Calculated properties

HfZrSi2O8 (I-4), +1.2% biaxial strain in the (001) plane / DFT-r2SCAN / energy relative to the unstrained cell: 4.422 meV/atom / mean in-plane stress, positive in tension: 5.945 GPa
GePt₃Si₂TiZr₂ (Imm2) / DFT-PBEsol / volume: 18.2 Å³ per atom
S₈Sn₃Ti (R3̄m) / DFT-r2SCAN / volume: 22.9 Å³ per atom
AgLiMgSe₄Ti (I4̄) / GW (G0W0 from r²SCAN) / theoretical band gap: 2.60 eV
CaMgP₄Si₂ (I4̄) / DFT-r2SCAN / energy of formation: -0.61 eV per atom
AuCuHgS₄Sn (I4̄) / WC / volume: 22.6 Å³ per atom
BaClO₂Y (P4mm) / TASK / mean electron mass: 0.74 electron masses
Sr2PbO4 (P21/m) / DFT-HSE06 / theoretical band gap: 3.18 eV [experiment: Sr2PbO4 (orthorhombic Pbam): band gap = 1.75 eV (powder, 300 K, UV-Vis diffuse reflectance)]
HfSe₅TeTiZr (P1), with the lattice vectors of HfZrTiTeS₅ / DFT-r2SCAN / density of states within about 0.2 eV of the Fermi level: 0.148 states/eV per atom
Al₅AsPSb₃ (Imm2), at 3 gigapascals / DFT-r2SCAN (remark: doubtful) / mean electronic relative permittivity: 9.259 / long-wavelength refractive index (mean over directions): 3.043
AsGa₆N₅ (P31m) / GAM / volume: 13.8 Å³ per atom
AuCa₂Pd (Fm3̄m), under biaxial strain of -1% in the (110) plane / DFT-HSE06 / density of states within about 0.2 eV of the Fermi level: 0.347 states/eV per atom / mean Fermi velocity: 8.361 10⁵ m/s / energy relative to the unstrained cell: 1.206 meV/atom / mean in-plane stress, positive in tension: -0.860 GPa
Ba₂O₉SrW₂ (R3̄m), sheared by +2.25% between the [11̄00] and [0001] axes / SCAN0 / theoretical smallest direct gap: 5.136 eV
Ge₂Pd₃PtSi₂ (Amm2) / DFT-r2SCAN / energy of formation: -0.41 eV per atom
CdCl₂FrI (P4/mmm) / DFT-HSE06 / volume: 34.5 Å³ per atom
CdCu₄Sc (F4̄3m) / DFT-HSE06 (remark: without LO-TO splitting) / top optical phonon: 287 cm⁻¹